Simulation summary

Sr3Cu2Sc2O5S2 [I4/mmm, no. 139] by r²SCAN+D3 => formation energy -2.7 eV per atom
TlAsSe2 [P21/c] by r²SCAN+rVV10, corrected for spin-orbit coupling => computed least direct gap 1.11 eV
perovskite SmCrO3 by PBE+U => volume 12 Å³ per atom; vs observed: SmCrO3 (Pm-3m): volume 11.50 Å³/atom (diffraction)
cubic BaF2 by rev-vdW-DF2 (remark: without LO-TO splitting) => highest zone-center phonon 242 cm⁻¹; vs observed: highest zone-centre phonon 240.9 cm⁻¹ (fluorite, single crystal, 300 K, Raman spectroscopy)
NaCl-type YSb by DFT-PBEsol => lattice constant a 6.117 Å; vs observed: a = 6.163 Å (rock salt, powder XRD refinement)
Cs2ZnGe3Te8 [P212121, no. 19] by rev-vdW-DF2 => formation energy -0.4 eV per atom
Bi4GeTe7 [P-3m1, no. 164] by DFT-PBEsol => formation energy -0.2 eV per atom; vs observed: formation enthalpy -231.7 kJ/mol (powder, 298 K, EMF of concentration cells)
zircon (ZrSiO4), structure relaxed with r2SCAN+D4 by DFT-r2SCAN (remark: of the electrons alone, at long wavelengths) => refractive index 1.97, birefringence 0.0508; vs observed: refractive index 1.94 (zircon, single crystal, at 589 nm), size of the birefringence 0.059 (zircon, at 589 nm, high type)
α-Al2O3 [R-3c] by B3LYP => Debye temperature 1015 K; vs observed: Debye temperature 1030 K (corundum, from elastic constants, from room-temperature mean sound velocity)
wurtzstannite Cu2CdGeS4 by rev-vdW-DF2 => computed least direct gap 0.34 eV; vs observed: band gap 2.04 eV (powder, external quantum efficiency edge)
TlHgCl3 [Pnma, no. 62] by vdW-DF2 => volume 31 Å³ per atom
211 MAX phase V2AlC by revTPSS => lattice constant a 2.882 Å, lattice constant c 13.078 Å; vs observed: a = 2.91, c = 13.19 Å (MAX phase)
antifluorite Na2O by r²SCAN+D4 => formation energy -1.4 eV per atom; vs observed: formation enthalpy -99.4 kcal/mol, or -1.44 eV/atom (anti-fluorite, 298 K)
HgIn2S4 [Fd-3m] by SCAN => formation energy -0.6 eV per atom
Cs2W3O9(TeO3) [P63, no. 173] by r²SCAN+rVV10 => computed least direct gap 3.17 eV
CeRu4P12 [Im-3, no. 204] by DFT-r2SCAN (remark: in its own antiferromagnetic order) => magnetic moment 0.0 μB per atom
zinc-blende CuBr by RPBE => elastic constant C33 42.4 GPa, elastic constant C44 17.8 GPa, elastic constant C66 17.8 GPa; vs observed: C44 14.7 GPa
Cr2N [P-31m, no. 162] by DFT-HSE06 => computed band gap 0.0 eV; vs observed: band gap 0 eV (metallic, no gap)
antifluorite Na2S by PBE0 => computed least direct gap 4.19 eV
chalcopyrite AgGaSe2 [I-42d] by r²SCAN+rVV10 => cohesive energy 3.42 eV per atom; vs observed: cohesive energy 3.651 eV per atom (mass spectrometry)
spinel NiCr2O4 [Fd-3m, no. 227] by optB88-vdW => lattice constant a 8.311 Å; vs observed: a = 8.309 Å (302 K, diffraction)
Re2P [Pnma, no. 62] by DFT-HSE06 => lattice constant a 5.501 Å, lattice constant b 2.933 Å, lattice constant c 10.004 Å; vs observed: a = 5.54, b = 2.939, c = 10.04 Å (diffraction, on the paper's own axes)
YbVO4 [I41/amd] by vdW-DF2 => computed band gap 0.0 eV; vs observed: optical gap 3.79 eV (at an unstated temperature, by optical absorption, on a single crystal)
rock-salt CaO, r2SCAN-optimized structure by CAM-B3LYP => computed least direct gap 9.01 eV; vs observed: smallest direct gap 6.88 eV (NaCl structure, 2 K, at X)